Calculated properties

PET-MAD-S 1.6 (machine-learned potential) gives ordered PbS₀.₂₅Se₀.₂₅Te₀.₅ (space group P2/m) (+1.8% shear, axes [100] and [010]) a strain energy per atom of 0.766 meV/atom and a shear stress of 0.434 GPa.
B3LYP gives ScNbO4 (space group P-4m2) a calculated minimum vertical band gap of 3.800 eV. Experiment gives ScNbO4 (monoclinic wolframite-type, P2/c) a band gap of 4.8 eV (powder, UV-vis diffuse reflectance).